In experiments on PtS2 (P-3m1), the highest zone-centre phonon is 343 cm⁻¹ (film, Raman).
Q: What does SevenNet-l3i5+D3(BJ) (machine-learned potential) give for 1T-platinum(IV) sulfide (remark: without LO-TO splitting)?
A: The highest-frequency Γ mode without LO–TO splitting is 301 cm^-1.